Ti2RuSi2 [Immm], +0.8% biaxial strain in the (001) plane; DFT-r2SCAN; lattice constant a 3.804 Å; lattice constant b 5.130 Å; lattice constant c 7.599 Å; density 5.666 g/cm³; mean distance to the nearest neighbour 2.466 Å; shortest distance from Ru to its first shell of neighbours 2.361 Å
BaCu2Al [R-3m], uniaxial strain ε = +2.25% along [0001]; DFT-r2SCAN; lattice constant a 4.291 Å; lattice constant c 17.59 Å; density 5.177 g/cm³; mean distance to the nearest neighbour 2.680 Å; shortest distance from Al to its first shell of neighbours 2.496 Å; longest distance from Al to its first shell of neighbours 2.496 Å
Zr2Ti2GeSi [P4mm]; DFT-r2SCAN; lattice constant a 3.812 Å; lattice constant c 7.378 Å; density 5.867 g/cm³; mean distance to the nearest neighbour 2.720 Å
CsRb3Se2 [P-4m2]; DFT-HSE06; lattice constant a 5.778 Å; lattice constant c 8.171 Å; density 3.331 g/cm³; mean distance to the nearest neighbour 3.527 Å; mean distance from Se to its 8 nearest neighbours 3.538 Å
FeIr3 [P4/mmm]; DFT-PBEsol; lattice constant a 3.769 Å; lattice constant c 3.763 Å; density 19.65 g/cm³; mean distance to the nearest neighbour 2.663 Å; shortest distance from Fe to its first shell of neighbours 2.663 Å; longest distance from Fe to its first shell of neighbours 2.665 Å; vs experiment: FeIr3 (chengdeite, Pm-3m): density 19.3 g/cm³ (X-ray density)
CdZn4S3Te2 [R3m], +1.5% biaxial strain in the (11-20) plane; DFT-HSE06; lattice constant a 4.142 Å; lattice constant c 51.18 Å; density 4.816 g/cm³; mean distance to the nearest neighbour 2.437 Å; shortest distance from Zn to its first shell of neighbours 2.348 Å; longest distance from Zn to its first shell of neighbours 2.680 Å
V7Pt [I4/mmm]; DFT-r2SCAN; lattice constant a 4.220 Å; lattice constant c 11.98 Å; density 8.590 g/cm³; mean distance to the nearest neighbour 2.553 Å
HgSb2Se2Cl2 [C2/m], under biaxial strain of +1.6% in the (001) plane; DFT-r2SCAN; lattice constant a 15.08 Å; lattice constant b 4.033 Å; lattice constant c 7.216 Å; density 5.324 g/cm³; mean distance to the nearest neighbour 2.796 Å; shortest distance from Se to its first shell of neighbours 2.639 Å
Rb4SeTe [R-3m]; DFT-r2SCAN; lattice constant a 5.872 Å; lattice constant c 28.76 Å; density 3.182 g/cm³; mean distance to the nearest neighbour 3.528 Å; shortest distance from Se to its first shell of neighbours 3.470 Å; longest distance from Se to its first shell of neighbours 3.558 Å
Ba2LaNbO6 [R-3], +0.8% biaxial strain in the (0001) plane; DFT-r2SCAN; lattice constant a 6.208 Å; lattice constant c 14.68 Å; density 6.126 g/cm³; mean distance to the nearest neighbour 2.193 Å; shortest distance from Nb to its first shell of neighbours 2.009 Å; longest distance from Nb to its first shell of neighbours 2.009 Å
zircon-type GdVO4; DFT-PBEsol; lattice constant a 7.187 Å; lattice constant c 6.293 Å; density 5.562 g/cm³; mean distance to the nearest neighbour 1.811 Å; vs experiment: a = 7.18, c = 6.3 Å (ZrSiO4 type), density 5.47 g/cm³ (single crystal)
α-Bi2SeO5 [Aem2], +1.6% uniaxial strain along [001]; r2SCAN+D3(BJ); lattice constant a 11.30 Å; lattice constant b 16.20 Å; lattice constant c 5.568 Å; density 7.519 g/cm³; mean distance to the nearest neighbour 1.928 Å; shortest distance from Bi to its first shell of neighbours 2.061 Å; vs experiment: Bi2SeO5 (Aem2): a = 11.425, b = 16.244, c = 5.487 Å (293 K, diffraction, on the paper's own axes)
SiTe [Cmc21], under biaxial strain of -2% in the (010) plane; r2SCAN+D3(BJ); lattice constant a 3.755 Å; lattice constant b 14.99 Å; lattice constant c 3.977 Å; density 4.619 g/cm³; mean distance to the nearest neighbour 2.432 Å; shortest distance from Si to its first shell of neighbours 2.346 Å
PdO2 [P63mc], +1% biaxial strain in the (0001) plane; r2SCAN+D3(BJ); lattice constant a 3.087 Å; lattice constant c 8.300 Å; density 6.712 g/cm³; mean distance to the nearest neighbour 2.019 Å; shortest distance from Pd to its first shell of neighbours 2.019 Å; longest distance from Pd to its first shell of neighbours 2.019 Å; vs experiment: unstrained PdO2 (rutile, P42/mnm): density 7.44 g/cm³ (powder, pycnometric)
NiAs-type AlP, pressure: 2 GPa; DFT-r2SCAN; lattice constant a 3.576 Å; lattice constant c 5.677 Å; density 3.061 g/cm³; mean distance to the nearest neighbour 2.506 Å; vs experiment: AlP (cubic, F-43m) at ambient pressure: density 2.4 g/cm³ (300 K)
Mg5S2Te3 [I-4m2]; DFT-r2SCAN; lattice constant a 4.397 Å; lattice constant c 29.77 Å; density 3.280 g/cm³; mean distance to the nearest neighbour 2.634 Å
C2F6S [P21/m]; r2SCAN+D3(BJ); lattice constant a 5.637 Å; lattice constant b 7.197 Å; lattice constant c 6.167 Å; density 2.326 g/cm³; mean distance to the nearest neighbour 1.441 Å; β of the conventional cell 103.9 °
GaAlB2Sb4 [Pmm2], under biaxial strain of +2% in the (001) plane; DFT-r2SCAN; lattice constant a 4.081 Å; lattice constant b 8.162 Å; lattice constant c 5.758 Å; density 5.241 g/cm³; mean distance to the nearest neighbour 2.445 Å; shortest distance from Sb to its first shell of neighbours 2.386 Å
ScGe2 [Cmcm], under biaxial strain of -1% in the (001) plane; DFT-r2SCAN; lattice constant a 3.835 Å; lattice constant b 14.88 Å; lattice constant c 3.811 Å; density 5.811 g/cm³; mean distance to the nearest neighbour 2.677 Å; shortest distance from Sc to its first shell of neighbours 2.789 Å
Ag4TiTe4 [I-42m]; DFT-r2SCAN; lattice constant a 6.458 Å; lattice constant c 12.71 Å; density 6.200 g/cm³; mean distance to the nearest neighbour 2.719 Å; shortest distance from Te to its first shell of neighbours 2.693 Å; longest distance from Te to its first shell of neighbours 2.867 Å
FrTl2NbS4 [I-42m], uniaxial strain ε = +1.6% along [110]; DFT-r2SCAN; lattice constant a 7.788 Å; lattice constant c 8.617 Å; density 5.423 g/cm³; mean distance to the nearest neighbour 2.657 Å; shortest distance from Tl to its first shell of neighbours 3.125 Å; longest distance from Tl to its first shell of neighbours 3.163 Å
CdMg3S2Te2 [Pm], under biaxial strain of -1.5% in the (001) plane; DFT-r2SCAN; lattice constant a 7.354 Å; lattice constant b 4.250 Å; lattice constant c 7.554 Å; density 3.753 g/cm³; mean distance to the nearest neighbour 2.536 Å; shortest distance from Te to its first shell of neighbours 2.710 Å
SrIrGe2 [R-3m], under biaxial strain of +0.75% in the (0001) plane; DFT-PBEsol; lattice constant a 4.203 Å; lattice constant c 16.31 Å; density 8.485 g/cm³; mean distance to the nearest neighbour 2.687 Å; shortest distance from Sr to its first shell of neighbours 3.114 Å; longest distance from Sr to its first shell of neighbours 3.114 Å
LiNi2P2 [I4/mmm]; DFT-r2SCAN; lattice constant a 3.739 Å; lattice constant c 9.125 Å; density 4.849 g/cm³; mean distance to the nearest neighbour 2.326 Å; shortest distance from P to its first shell of neighbours 2.165 Å; longest distance from P to its first shell of neighbours 2.221 Å; vs experiment: a = 3.764, c = 9.202 Å (diffraction)